DFT results

r²SCAN-L gives FePt₂Ni in P4/mmm, No. 123 a V/N of 13.7 Å³ per atom.
PET-OMAD-S (machine-learned potential) predicts that V₃B₄ in Immm, No. 71 (under an applied pressure of 4 GPa) has a V/N of 8.2 Å³ per atom. In the lab, V3B4 (Immm) at ambient pressure shows a volume of 8.52 Å³/atom (diffraction).
PBEsol gives Ag₅Al₄ in Immm, No. 71 ((010) in-plane biaxial strain of -2.4%) a V/N of 16.1 Å³ per atom.
HSE06 predicts that Ti3Si2O in C2/m has a V/N of 13.7 Å³ per atom.
EAM (force field) gives Ti₃MoCu₃ in R3m, No. 160 a V/N of 15.5 Å³ per atom.
r2SCAN gives MgPb₃S₃Se in R3m, No. 160 a V/N of 25.0 Å³ per atom.
r2SCAN predicts that Sr2CoN2O8 in C2/m has a V/N of 13.1 Å³ per atom.
SevenNet-l3i5 (machine-learned potential) predicts that Pd₂PtCd₂S₈ in C2/m, No. 12 has a V/N of 20.7 Å³ per atom.